Calculated properties

- NdCuGa3 in I4mm: DFT (r2SCAN) net spin moment 0.65 Bohr magnetons per atom
- 3R-InSe, -2% axial strain in the [1-100] direction: r²SCAN+D3(BJ) strain energy per atom 2.279 meV/atom, tension-positive uniaxial stress -1.208 GPa
- C3S8 in P-1, at 2 GPa: optB88-vdW V/N 18.6 Å3/atom; vs experimental value: C3S8 (P-1) at ambient pressure: volume = 20.98 Å³/atom (diffraction)
- Ni3Ag6InSb in Cm, -1% axial strain in the [010] direction: PBEsol+DMFT theoretical VBM–CBM gap 0.00 eV
- La2Cu2AlGa5 in Amm2, +2.4% axial strain in the [001] direction: DFT-PBEsol theoretical VBM–CBM gap 0.00 eV
- Al2TeS4 in C2/m: PBEsol+D3(BJ) effective mass of electrons 0.37 mₑ
- Sr3TiFe2O9 in P4/mmm: DFT (LDA) net spin moment 0.44 Bohr magnetons per atom
- Mn2IrO4 in Imma, Imma order with 62% unlike pairs: v2-sregTM (remark: not the ground state) net spin moment 1.05 Bohr magnetons per atom
- MnCoPd2Ni8 in P-1, +1.6% (001) biaxial strain: DFT (r2SCAN) V/N 11.9 Å3/atom
- Hf4IrNi3 in R-3m: DFT (LDA) N(E) within ~0.2 eV of EF 0.952 states/eV per atom
- YCo2As2 in I4/mmm: hybrid DFT (HSE06) N(E) within ~0.2 eV of EF 0.252 states/eV per atom, spin polarization P close to the Fermi level -6.05 %, maximum local spin moment 1.148 Bohr magnetons
- As5P, sheet, +3% biaxial strain in its plane: DFT (r2SCAN) (remark: doubtful: it relaxed to a cell whose proportions differ from the given one's by over 8%) conduction band minimum below the vacuum level 3.84 eV